First-principles data

C15 Cr2Zr
functional: r2SCANh
magnetic moment: 0.04 Bohr magnetons per atom

CrP4 [C2/c]
functional: DFT-HSE06
remark: in its own antiferromagnetic order
magnetic moment: 0.00 Bohr magnetons per atom

W18O49 [P2/m]
functional: MS2
magnetic moment: 0.00 Bohr magnetons per atom

CeB4 [P4/mbm, no. 127]
functional: LAK
remark: in its own antiferromagnetic order
magnetic moment: 0.00 Bohr magnetons per atom

W10O29 [P2/m, no. 10]
functional: revPBE
magnetic moment: 0.00 Bohr magnetons per atom

α-Ca
functional: revTPSS
magnetic moment: 0.00 Bohr magnetons per atom

hexagonal FeGe [P6/mmm]
functional: PBE+D3
remark: in its own antiferromagnetic order
magnetic moment: 0.00 Bohr magnetons per atom
experiment: FeGe (cubic B20, P213): saturation moment per atom = 0.5 μB

rutile IrO2
functional: HSE06+D3
magnetic moment: 0.31 Bohr magnetons per atom

cubic Laves phase Rh2La
functional: revTPSS
magnetic moment: 0.00 Bohr magnetons per atom

galaxite (Al2MnO4)
functional: r2SCAN+U
remark: in its own antiferromagnetic order
magnetic moment: 0.00 Bohr magnetons per atom

UAs2 [P4/nmm, no. 129]
functional: DFT-r2SCAN
remark: in its own antiferromagnetic order
magnetic moment: 0.00 Bohr magnetons per atom

PdMn [Pm-3m, no. 221]
functional: PBE0
remark: in its own antiferromagnetic order
magnetic moment: 0.00 Bohr magnetons per atom